Calculated properties

GaSe [C2/m] by HSE06 → calculated VBM–CBM gap 2.06 eV [measured: GaSe (β): band gap 2.1 eV (single crystal)]
Ba3In2O6 [I4/mmm] by G0W0 with spin-orbit coupling → calculated VBM–CBM gap 2.52 eV [measured: band gap 2.8 eV (tetragonal, powder)]
Na4Rh2As4H [P4/mnc] by HSE06 → calculated VBM–CBM gap 0.00 eV
In13Ge2B2As15S64 [P1] by HSE06 → calculated VBM–CBM gap 1.98 eV
In$_2$Ga$_{13}$RhO$_{24}$ [P$\bar{1}$] by r2SCANh → calculated VBM–CBM gap 2.63 eV
Sr$_3$Hg$_9$TeS$_{11}$ [C2] by HSE06 → calculated VBM–CBM gap 1.74 eV
chalcopyrite MgSnAs$_2$ by DD-RSH-CAM with spin-orbit coupling → calculated VBM–CBM gap 1.38 eV
Ca$_5$Y$_2$O$_7$ [I4/mmm] by r2SCAN → calculated VBM–CBM gap 0.00 eV
W3SbSe5 [Cm] by r2SCAN+rVV10 → calculated VBM–CBM gap 0.08 eV
Ti$_2$ON [R$\bar{3}$m] by r2SCAN → calculated VBM–CBM gap 0.00 eV
Ga$_2$BAs$_3$ [P4$_2$/mnm] by r2SCAN → calculated VBM–CBM gap 0.73 eV
ReAsS [Pmn2$_1$] by HSE06 → calculated VBM–CBM gap 0.00 eV
lanthanum orthotantalate [Cmc2$_1$] by HSE06 → calculated VBM–CBM gap 5.06 eV
KS$_9$ [C2] by HSE06 → calculated VBM–CBM gap 2.49 eV
Ra2PdHO2 [Immm] by r2SCAN+rVV10 → calculated VBM–CBM gap 0.00 eV
MgCdGe2P4 [I-4] by DD-r2SCANH with spin-orbit coupling → calculated VBM–CBM gap 2.24 eV
caesium hydroxide [Pnna] by HSE06 → calculated VBM–CBM gap 4.08 eV
Cs2AuH2 [P21/m] by r2SCAN+rVV10 → calculated VBM–CBM gap 1.68 eV
NaTlTe$_2$ [I$\bar{4}$2d] by r2SCAN+rVV10 → calculated VBM–CBM gap 0.95 eV
MgMn2O4 [I41/amd] by HSE06 → calculated VBM–CBM gap 3.23 eV
Mg$_3$Al$_2$Si$_3$O$_{12}$ [Ia$\bar{3}$d] by HSE06 → calculated VBM–CBM gap 7.06 eV [measured: band gap 8.7 eV (pyrope, 300 K, normal-incidence specular reflectance)]
CsNaLi$_6$Si$_8$O$_{20}$ [P$\bar{1}$] by HSE06 → calculated VBM–CBM gap 6.03 eV
Ti$_4$Sb$_2$S$_{11}$ [P3] by HSE06 → calculated VBM–CBM gap 0.21 eV
Na$_4$Sn$_2$Ge$_3$O$_{12}$ [R$\bar{3}$c] by HSE06 → calculated VBM–CBM gap 4.32 eV